Computed values

formula, symmetry, observed, functional, cell volume per atom [A^3/atom]
CsNaSe, "P4/nmm, tetragonal", volume = 33.56 Å³/atom (diffraction), r2SCAN+rVV10, 33
CsPrS2, "R-3m, rhombohedral", -, r2SCAN+rVV10, 31
ScInS2, "R-3m, rhombohedral", -, r²SCAN, 23
MgGaCrS4, "Imma, orthorhombic", -, r²SCAN, 19
Sr2RhNbO6, "Fm-3m, cubic", -, r²SCAN, 13
Bi2TeI, "R-3m, rhombohedral", -, r2SCAN+rVV10, 38
MgB9N, "R-3m, rhombohedral", "volume = 7.96 Å³/atom (293 K, diffraction)", r²SCAN, 8
pharmacolite (CaHAsO4·2H2O), -, volume = 10.11 Å³/atom (diffraction), r2SCAN+rVV10, 10
zircon-type samarium vanadate, -, volume = 13.89 Å³/atom (diffraction), r²SCAN, 14
Sr4Al6O12(SO4), I-43m, volume = 15.38 Å³/atom (diffraction), r²SCAN, 16
SrCaMnTiO6, "P2_1, monoclinic", -, r2SCAN+U, 11
MgGa5O8, "F-43m, cubic", -, r²SCAN, 11
AlMoO(PO4)2, "P4/ncc, tetragonal", volume = 12.96 Å³/atom (diffraction), r2SCAN+U, 13
Rh3Bi2S2, "C2/m, monoclinic", -, r²SCAN, 20
SbTeSe3, "P2_1/m, monoclinic", -, r2SCAN+rVV10, 30
YbVO4 (ytterbium orthovanadate), "I4_1/amd, tetragonal", volume = 12.87 Å³/atom (diffraction), r²SCAN, 13
hcp cadmium, -, volume = 21.59 Å³/atom (diffraction), r²SCAN, 22
Cu2VO5, "Pnnm, orthorhombic", -, r²SCAN, 13
bandylite (Cu[B(OH)4]Cl), -, volume = 9.67 Å³/atom (diffraction), r²SCAN, 10
LaCuZnP2, P3m1, -, r²SCAN, 19
La2Te5, "Cmcm, orthorhombic", -, r2SCAN+rVV10, 32
LaMn3Rh4O12, "Im-3, cubic", -, r2SCAN+U, 11
In2GaF8, "C2/m, monoclinic", -, r²SCAN, 12
SrSnSi3O9, "P-6c2, hexagonal", -, r²SCAN, 13